Crystal & Space group & Case & experimental value & Functional & Remark & Result \\
\hline
Pb$_2$SSe & P4/mmm, No. 123 & +2% uniaxial strain along [001] & - & DFT (PBE) & - & strain energy 3.701 meV/atom; axial stress under uniaxial loading (tensile positive) 2.028 GPa \\
LuNbO$_4$ & P$\bar{4}$m2, No. 115 & - & - & MS2 & doubtful: it includes the strain energy of another functional's geometry & formation energy per atom -3.00 eV atom⁻¹ \\
rock-salt RbBr & - & -1.5% biaxial strain in the (110) plane & unstrained RbBr (NaCl structure, Fm-3m): static permittivity 4.9 (298 K) & DFT (PBE) & - & static relative permittivity 5.5 \\
KTi2CP & P4mm & -0.75% biaxial strain in the (110) plane & - & DFT (PBEsol) & - & lattice parameter a 4.020 Å; c-axis lattice parameter 6.563 Å; density 2.784 g/cm^3; average distance from each atom to its closest neighbor 2.301 Å; minimum first-shell distance around C 2.077 Å; longest C–neighbour distance in the first coordination sphere 2.077 Å \\
Mg$_2$GaIn$_3$O$_8$ & R$\bar{3}$m, No. 166 & - & - & DFT (r2SCAN) & - & formation energy per atom -2.20 eV atom⁻¹ \\
AuCuPdSn & P3m1, No. 156 & - & - & DFT (PBE) & - & density of states N(E) averaged over approximately E$_F$ ± 0.2 eV 0.434 states/eV per atom; mean Fermi velocity ⟨v$_F$⟩ 7.183 10⁵ m/s \\
HfNbIr$_2$O$_8$ & C2/m, No. 12 & +2% uniaxial strain along [001], other dimensions held & - & SevenNet-0 (machine-learned potential) & - & strain energy 3.279 meV/atom; axial stress under uniaxial loading (tensile positive) 4.371 GPa \\
Hf4Se3S5 & - & sheet, +2.4% biaxial strain in its plane & - & HSE06@PBE & - & computed direct gap E$_g$,dir 1.856 eV \\
NbMoCN & P3m1, No. 156 & P3m1 order with 62% unlike pairs & - & SevenNet-l3i5 (machine-learned potential) & - & elastic stiffness coefficient c$_{44}$ 121.3 GPa; highest Γ-point phonon frequency of the simulation cell 637.2 1/cm; energy relative to the P3m1 ordering with 25% unlike pairs -0.820 meV/atom \\
TaNbC$_2$ & P4/mmm, No. 123 & +1% biaxial strain in the (110) plane & - & DFT (PBEsol) & - & atomic volume 11.2 Å³/atom \\
CaAg$_4$Cd$_2$Sn & R$\bar{3}$m, No. 166 & - & - & DFT (PBE) & - & formation energy per atom -0.12 eV atom⁻¹ \\
TiSiO4 & I41md & - & - & DFT (r2SCAN) & - & computed E$_{gap}$ 2.08 eV \\
MgMnSe$_2$ & P$\bar{4}$m2, No. 115 & at 1.5 GPa & - & DFT (PBE) & - & highest Γ-point phonon frequency of the simulation cell 290.2 1/cm; largest atomic spin magnetic moment 4.023 Bohr magnetons \\
CuZnS2 & Pmc21 & - & - & AM05 & - & density of states N(E) averaged over approximately E$_F$ ± 0.2 eV 0.669 states/eV per atom \\
BiGaSe$_2$Te & Cm, No. 8 & - & - & DFT-LDA & - & computed E$_{gap}$ 0.20 eV \\
GeSiO$_4$ & Cmmm, No. 65 & +0.5% biaxial strain in the (100) plane & - & DFT (PBE) & without LO-TO splitting & maximum zone-center phonon frequency (no LO-TO splitting) 836 1/cm \\
high quartz (SiO$_2$) & - & -0.5% uniaxial strain along [0001] & - & DFT (PBE) & - & strain energy 0.189 meV/atom; axial stress under uniaxial loading (tensile positive) -0.505 GPa \\
YSc$_4$GaN$_6$ & P4mm, No. 99 & +1% uniaxial strain along [001] & - & DFT (PBEsol) & - & atomic volume 11.7 Å³/atom \\
NiBi$_2$S$_2$Te$_2$ & - & nanosheet & - & DFT (PBE) & - & net magnetic moment μ 0.28 Bohr magnetons per atom \\
Cr$_2$F$_5$ & C2/c, No. 15 & -2.25% uniaxial strain along [010] & unstrained Cr2F5 (C2/c): volume 12.85 Å³/atom (diffraction) & PET-OMat-S (machine-learned potential) & - & atomic volume 13.4 Å³/atom \\
WVO$_4$ & Cmmm, No. 65 & -1% biaxial strain in the (010) plane & - & DFT (PBE) & - & atomic volume 10.7 Å³/atom \\
Li$_2$PtPdZn$_4$ & R$\bar{3}$m, No. 166 & -2% uniaxial strain along [11-20] & - & DFT-LDA & - & c-axis lattice parameter 20.60 Å; density 9.151 g/cm^3; average distance from each atom to its closest neighbor 2.565 Å; minimum first-shell distance around Pd 2.568 Å; longest Pd–neighbour distance in the first coordination sphere 2.572 Å; mean ε$_{trans}$ 0.940 % \\
CrSe$_2$ & P6$_3$/mmc, No. 194 & - & CrSe2 (1H (trigonal prismatic) monolayer, P63/mmc): band gap 0.75 eV (monolayer, film, nanostructure, scanning tunneling spectroscopy) & r²SCAN+rVV10 & - & computed E$_{gap}$ 0.55 eV \\
RbLaTiO$_4$ & I4mm, No. 107 & -0.8% biaxial strain in the (100) plane & - & DFT (PBEsol) & - & strain energy 1.031 meV/atom; mean biaxial stress (tension positive) -1.137 GPa \\
Sc2AlN3 & Immm & - & - & DFT (PBE) & without LO-TO splitting & maximum zone-center phonon frequency (no LO-TO splitting) 611 1/cm \\
alarsite (AlAsO$_4$) & - & +1.5% biaxial strain in the (0001) plane & unstrained AlAsO4 (P3121): a = 5.03, c = 11.234 Å (diffraction); unstrained AlAsO4 (trigonal, P3121): density 3.25 g/cm³ (298 K) & DFT (PBEsol) & - & lattice parameter a 5.126 Å; c-axis lattice parameter 11.26 Å; density 3.226 g/cm^3; average distance from each atom to its closest neighbor 1.707 Å; minimum first-shell distance around Al 1.758 Å; longest Al–neighbour distance in the first coordination sphere 1.761 Å \\
InVP2I2 & P-6m2 & - & - & PBE+D3(BJ) & - & lattice parameter a 3.764 Å; c-axis lattice parameter 12.30 Å; density 5.300 g/cm^3; average distance from each atom to its closest neighbor 2.671 Å; minimum first-shell distance around V 2.435 Å; longest V–neighbour distance in the first coordination sphere 2.435 Å \\
Fe$_2$HgF$_6$ & P4$_2$/mnm, No. 136 & - & - & DFT (r2SCAN) & - & net magnetic moment μ 0.00 Bohr magnetons per atom \\
Zn$_2$SnSiO$_6$ & R3, No. 146 & +1.2% biaxial strain in the (0001) plane & - & MACE-MPA-0 (machine-learned potential) & - & strain energy 3.532 meV/atom; mean biaxial stress (tension positive) 4.370 GPa \\
Ni$_2$InSb & Pmn2$_1$, No. 31 & - & - & DFT (PBE) & - & longest Sb–neighbour distance in the first coordination sphere 2.624 Å \\
TaWSe2Te2 & P-6m2 & -3% uniaxial strain along [1-100] & - & LDA (VWN) & - & density of states N(E) averaged over approximately E$_F$ ± 0.2 eV 0.551 states/eV per atom \\
WSeTe & P$\bar{6}$m2, No. 187 & - & - & DFT-LDA & - & atomic volume 21.8 Å³/atom \\